Computed values

[PET-MAD-S 1.6 (machine-learned potential)] Ge2SeSn2Te3 in Pm (remark: doubtful: it includes the strain energy of another functional's geometry): ΔE_f = -0.2 eV/atom
[DFT (PBEsol)] AlAs3Ga5P3 in Cm: ΔE_f = -0.4 eV/atom
[MACE-MPA-0 (machine-learned potential)] HfN3Ti2 in I4/mmm: ΔE_f = -1.8 eV/atom
[DFT (LDA)] C5Hf3Zr2 in R-3m (remark: doubtful: it includes the strain energy of another functional's geometry): ΔE_f = -1.0 eV/atom
[DFT (PBEsol)] zirconia (ZrO2) in P4_2/nmc: ΔE_f = -3.5 eV/atom [experiment: ZrO2 (monoclinic, P21/c): formation enthalpy = -1100 kJ/mol, or -3.8 eV/atom (298 K)]
[DFT (LDA)] HfO2S4Sr2Zr in C2/m: ΔE_f = -2.5 eV/atom
[PW91] chromium(III) chloride (CrCl3), atomically thin sheet: ΔE_f = -1.3 eV/atom
[DFT (PBEsol)] AsNb3P5Ta3 in Cm: ΔE_f = -1.0 eV/atom
[PET-OMAD-S (machine-learned potential)] Ge2Si4W3 in Fmm2: ΔE_f = -0.3 eV/atom
[rSCAN] GaAlO3 in R-3 (remark: doubtful: it includes the strain energy of another functional's geometry): ΔE_f = -2.7 eV/atom
[SevenNet-0 (machine-learned potential)] D023 ZrAl3 in I4/mmm: ΔE_f = -0.5 eV/atom [experiment: formation enthalpy = -196 kJ/mol (Knudsen effusion)]
[PBE+D4] In2SeTe in R3m (remark: doubtful: it includes the strain energy of another functional's geometry): ΔE_f = -0.4 eV/atom
[MS2] NaAgTiWO6 in R3: ΔE_f = -2.1 eV/atom
[DFT (PBE)] N6Nb2Ta3V in P3: ΔE_f = -1.1 eV/atom
[DFT (PBE)] CuGaMgS4Zn in I-4: ΔE_f = -0.8 eV/atom
[DFT (PBE)] Ca3Sr in Pm-3m: ΔE_f = 0.0 eV/atom
[DFT (PBE)] In2Sc3AlN6 in Cm: ΔE_f = -1.0 eV/atom
[DFT (r2SCAN)] Ti2ZrCN2 in I4mm: ΔE_f = -1.7 eV/atom
[DFT (r2SCAN)] strontium gallium tantalate (Sr2GaTaO6) in I4/m: ΔE_f = -3.1 eV/atom
[DFT (PBEsol)] Pd5Pt3Se8 in P1: ΔE_f = -0.3 eV/atom
[optB88-vdW] Al3B4Ga2N12Sc3 in P3 (remark: doubtful: it includes the strain energy of another functional's geometry): ΔE_f = -1.3 eV/atom
[DFT (PBEsol)] Al2AsP in P21/m: ΔE_f = -0.2 eV/atom
[DFT (PBEsol)] HfZr2VN4 in Cmmm: ΔE_f = -1.7 eV/atom
[DFT (PBEsol)] GeTe in Pnma (remark: doubtful: it includes the strain energy of another functional's geometry): ΔE_f = -0.1 eV/atom [experiment: GeTe (R3m): formation enthalpy = -33.5 kJ/mol]